Calculated properties

PBEsol predicts that GaInBN3 (space group Imm2) has a volume of 10.4 Å³/atom. GFN1-xTB (tight binding) predicts that Pd (space group Fm-3m) (+0.75% biaxial strain in the (001) plane) has a volume of 15.8 Å³/atom. In experiments on unstrained Pd (Fm-3m), the volume is 14.75 Å³/atom (diffraction). r2SCAN predicts that TlBiTe2 (space group R-3m) has a volume of 35.6 Å³/atom. vdW-DF-C09 gives delta-WC a volume of 10.4 Å³/atom. When it is measured, the volume is 10.38 Å³/atom (300 K, diffraction). LDA predicts that Na (space group Im-3m) (at 8 GPa) has a volume of 22.1 Å³/atom. As measured, Na (Im-3m) at ambient pressure has a volume of 39.49 Å³/atom (293 K, diffraction). PET-OMat-S (machine-learned potential) gives VTi2CN2 (space group I4mm) a volume of 9.5 Å³/atom. r2SCAN predicts that HfWC2 (space group P-6m2) has a volume of 13.2 Å³/atom. PET-OMAD-S (machine-learned potential) predicts that defect chalcopyrite Al2HgS4 has a volume of 22.1 Å³/atom. In the lab, it shows a volume of 22.07 Å³/atom (diffraction). r2SCAN gives rutile-type OsO2 (+3% biaxial strain in the (001) plane) a volume of 11.0 Å³/atom. When unstrained OsO2 (P42/mnm) is measured, the volume is 10.75 Å³/atom (diffraction). revPBE+D3 gives HgZnSe2 (space group P-4m2) a volume of 25.1 Å³/atom. PBEsol predicts that FeAs2 (space group Pnnm) (at 5 GPa) has a volume of 14.3 Å³/atom. In the lab, FeAs2 (Pnnm) at ambient pressure shows a volume of 15.19 Å³/atom (diffraction). LDA gives galena (PbS) (space group Fm-3m) (at 1 GPa) a volume of 24.4 Å³/atom. When PbS (Fm-3m) at ambient pressure is measured, the volume is 25.98 Å³/atom (200 K, diffraction). SevenNet-0 (machine-learned potential) gives fcc Cu (-1.5% biaxial strain in the (001) plane) a volume of 11.7 Å³/atom. In experiments on unstrained Cu (Fm-3m), the volume is 11.81 Å³/atom (diffraction). Stillinger-Weber (force field) gives zinc-blende ZnSe (space group F-43m) (at 0.5 GPa) a volume of 22.6 Å³/atom. Measurements on ZnSe (F-43m) at ambient pressure find a volume of 22.55 Å³/atom (diffraction). PBEsol gives Mo2Ta2CN (space group I-4m2) a volume of 12.6 Å³/atom. r2SCAN predicts that ZrLi2N2 (space group P-3m1) (-0.8% biaxial strain in the (0001) plane) has a volume of 10.0 Å³/atom. PBEsol gives 6H-SiC (space group P63mc) (+1.6% uniaxial strain along [0001]) a volume of 10.5 Å³/atom. Measurements on unstrained SiC (6-layer polytype, P63mc) find a volume of 10.36 Å³/atom (diffraction). optB88-vdW predicts that hcp Re (space group P63/mmc) has a volume of 15.0 Å³/atom. Measurements on Re (P63/mmc) find a volume of 14.71 Å³/atom (diffraction). PBE gives cubic BP a volume of 11.8 Å³/atom. As measured, BP (F-43m) has a volume of 11.68 Å³/atom (diffraction). PET-OMat-S (machine-learned potential) predicts that CoPtO2 (space group R-3m) has a volume of 10.5 Å³/atom. PET-MAD-S 1.6 (machine-learned potential) gives Zn2SrSb2 (space group P-3m1) a volume of 27.2 Å³/atom. Experimentally, Zn2SrSb2 (P-3m1) has a volume of 27.06 Å³/atom (diffraction). PBEsol gives Ba2Si (space group Pnma) a volume of 36.4 Å³/atom. revPBE predicts that HfRuPdSi2 (space group I-4m2) has a volume of 15.8 Å³/atom. PBE predicts that O3-NaRhO2 (space group R-3m) has a volume of 11.3 Å³/atom. Experiment gives NaRhO2 (R-3m) a volume of 10.75 Å³/atom (diffraction). PET-MAD-S 1.6 (machine-learned potential) gives HfTiC (space group R3m) a volume of 14.7 Å³/atom. PBE gives AlB2-type TiB2 (at 4.5 GPa) a volume of 8.4 Å³/atom. Measurements on TiB2 (P6/mmm) at ambient pressure find a volume of 8.55 Å³/atom (diffraction). PBE predicts that rock-salt SrSe (space group Fm-3m) has a volume of 31.5 Å³/atom. Experimentally, it has a volume of 30.23 Å³/atom (diffraction). PBE gives PdLi (space group P-6m2) a volume of 14.2 Å³/atom. In experiments on it, the volume is 13.76 Å³/atom (diffraction). AM05 gives zinc blende CdS a volume of 25.3 Å³/atom. Experimentally, it has a volume of 24.81 Å³/atom (diffraction). PBEsol gives Cu2SrSi2 (space group I4/mmm) a volume of 16.9 Å³/atom. In experiments on it, the volume is 17.64 Å³/atom (diffraction). LDA predicts that zinc-blende ZnS (space group F-43m) (at 10 GPa) has a volume of 16.9 Å³/atom. Measurements on ZnS (F-43m) at ambient pressure find a volume of 20.51 Å³/atom (diffraction). PET-OMAD-S (machine-learned potential) gives ScYN2 (space group P4/mmm) a volume of 12.8 Å³/atom.